Formula & Space group & System & Theory & Remark & Result & measured \\
\hline
tetragonal Cd$_{2}$SeTe & P$\bar{4}$m2, tetragonal & - & PBE+D3(BJ) & - & computed widest band gap in the vicinity of the Fermi level 0.631 eV; computed highest occupied to lowest unoccupied eigenvalue gap 0.631 eV & - \\
cubic PdSi & P2$_{1}$3, cubic & - & DFT (PBE) & - & lattice constant a 4.887 Å; density ρ 7.656 g/cm3; average nearest-neighbor distance 2.584 Å; shortest interatomic distance 2.584 Å & PdSi (MnP type, Pnma): density 7.76 g/cm³ \\
monoclinic Sc$_{2}$Ti$_{2}$O$_{7}$ & C2/m, monoclinic & substitutional Pb on the Sc site, 25% Pb doping & DFT (PBEsol) & doubtful: the moment doesn't fit the electron count, so bands are partly filled on this k-mesh & computed widest band gap in the vicinity of the Fermi level 1.785 eV; computed highest occupied to lowest unoccupied eigenvalue gap 0.000 eV & - \\
In5GaP3As3 & P3m1 & Ge substituting for In (site 4 of 5), 1 in 20 & MACE-MPA-0 (machine-learned potential) & - & substitution energy 1.04 eV & - \\
rhombohedral ScInAl$_{2}$S$_{6}$ & R3, rhombohedral & substitutional Hg on the Al site (site 2 of 2), 12.5% Hg doping & hybrid DFT (HSE06) & - & computed widest band gap in the vicinity of the Fermi level 2.259 eV; total magnetization of the cell 1 Bohr magnetons; largest on-site spin moment 0.092 Bohr magnetons & - \\
Cd5SeTe4 & R3m & - & DFT (r2SCAN) & - & computed energy band gap 0.79 eV & Cd5SeTe4 (alloy, F-43m): band gap 1.43 eV (photoluminescence) \\
orthorhombic In$_{3}$PAs$_{2}$ & Imm2, orthorhombic & - & TPSS & doubtful: it includes the strain energy of another functional's geometry & formation energy per atom -0.19 eV/atom & - \\
orthorhombic W$_{3}$Mo (010) surface & Cmmm, orthorhombic & 8.9 Å slab & WC & - & DOS near E$_{F}$ (about ±0.2 eV) 0.688 states/eV per atom & - \\